DFT results

formula  space group  case  measured  method  result
orthorhombic Cu2ZnSnS4 (copper zinc tin sulfide)  No. 40  uniaxial strain ε = +2.4% along [100]  unstrained Cu2ZnSnS4 (I-4): refractive index = 2.694 (at 1549.8 nm, 300 K, spectroscopic ellipsometry)  r2SCAN meta-GGA  reflectivity R(λ = 589 nm) 22.17 %; refractive index at a wavelength of 589 nm 2.631; imaginary part of the refractive index at 589 nm 0.582; refractive index at a wavelength of 193 nm 2.488; imaginary part of the refractive index at 193 nm 1.756
rhombohedral Nb4GaC2 (niobium gallium carbide)  No. 166  uniaxial strain ε = -1% along [11-20]  -  HSE06 hybrid DFT  DOS within ~0.2 eV of EF 0.362 states/eV per atom
trigonal Sc2In3YN6 (scandium indium yttrium nitride)  No. 156  -  -  DFT (PBEsol)  E_form -0.92 eV per atom
hexagonal Hf3Pd2Al3 intermetallic  No. 189  uniaxial strain ε = -1% along [1-100]  -  r2SCAN meta-GGA  volume per atom 18.2 Å3/atom
C8H4N2  P21/c  at 1 GPa  C8H4N2 (P21/c) at ambient pressure: volume = 11.77 Å³/atom (293 K, diffraction)  rVV10  volume per atom 10.3 Å3/atom
monoclinic Rb2Al2BiAsH2  No. 6  uniaxial strain ε = -1.6% along [010]  -  PET-MAD-S 1.6+D3(BJ) (machine-learned potential)  strain energy per atom 1.232 meV/atom; stress along the uniaxial loading direction (positive for tension) -0.959 GPa
rhombohedral MnIr2Al4 intermetallic  No. 166  -  -  r2SCAN meta-GGA  stiffness matrix element C13 85.21 GPa; stiffness matrix element C33 299.0 GPa; stiffness matrix element C44 73.11 GPa; maximum spin magnetic moment on a single atom 3.617 μB; Voigt-Reuss-Hill Poisson ratio ν_VRH 0.283; vL (polycrystal) 5.690 km/s
tetragonal Ir2CoAl4 intermetallic  No. 123  at the lattice parameters of Cu2CoAl4  -  r2SCAN+rVV10  DOS within ~0.2 eV of EF 0.321 states/eV per atom; spin polarization near EF 39.02 %; maximum spin magnetic moment on a single atom 0.732 μB